Cr7Si (Pm-3) by HSE06 hybrid DFT => theoretical band gap 0.00 eV
Hf6 Ta1 Zr1 (Amm2, no. 38) by OFR2 => formation energy 0.09 eV/atom
Ba4 Li1 Mg3 (P4/mmm, no. 123) by r²SCAN+SOC => density of states within about 0.2 eV of the Fermi level 0.951 states/eV per atom
Fe1 Mn1 Ni1 Pt1 (Pmmm, no. 47), under 1.5 GPa pressure by BLYP => density of states within about 0.4 eV of the Fermi level 0.866 states/eV per atom, largest spin moment on one atom 3.190 μB
HfWMn4 (F-43m), +4.5% uniaxial strain along [111] by r2SCAN meta-GGA => lattice constant a 6.804 Å, density 12.30 g/cm³, mean distance to the nearest neighbour 2.499 Å, shortest distance from Hf to its first shell of neighbours 2.759 Å, longest distance from Hf to its first shell of neighbours 2.996 Å, mean transverse strain -1.410 %
PbAl2ZrO6 (P4/mmm) by DFT (PBEsol) => density 7.309 g/cm³, mean distance to the nearest neighbour 1.989 Å, lattice constant a 3.693 Å, lattice constant c 7.468 Å, mean distance from the Pb site to its 12 nearest neighbours 2.754 Å
Ga2 Se1 Y2 (R-3m, no. 166), (0001)-plane biaxial strain: -3% by r2SCAN meta-GGA => lattice constant a 3.987 Å, lattice constant c 23.40 Å, density 6.129 g/cm³, mean distance to the nearest neighbour 2.704 Å, shortest distance from Ga to its first shell of neighbours 2.387 Å, longest distance from Ga to its first shell of neighbours 2.387 Å
TiMnFe2Ir2Al2 (P-4m2), P-4m2 order with 100% unlike pairs by r2SCAN meta-GGA (remark: doubtful: the cells may be in different spin or electronic states, so their differences needn't come from the stated change) => magnetic moment 0.67 μB/atom
CH<sub>6</sub>BF<sub>4</sub>N<sub>3</sub> (R3m, no. 160), under 6 GPa pressure by rVV10 => theoretical smallest direct gap 5.486 eV [experimental value: CH6BF4N3 (R3m) at ambient pressure: optical gap 6.42 eV (UV transmission cut-off edge)]
Ag10 S1 Se1 Te4 (C2, no. 5), under 1.5 GPa pressure by SOGGA11 => density of states within about 0.4 eV of the Fermi level 0.373 states/eV per atom
Pd2 Ru1 Si4 W2 (P3m1, no. 156) by HSE06 hybrid DFT => theoretical band gap 0.00 eV
H1 Li1 Te1 (Pmc2<sub>1</sub>, no. 26), biaxially strained by +2.25% in the (100) plane, cell otherwise fixed by MACE-MPA-0 (machine-learned potential) => energy relative to the unstrained cell 1.790 meV/atom, mean in-plane stress, positive in tension 0.496 GPa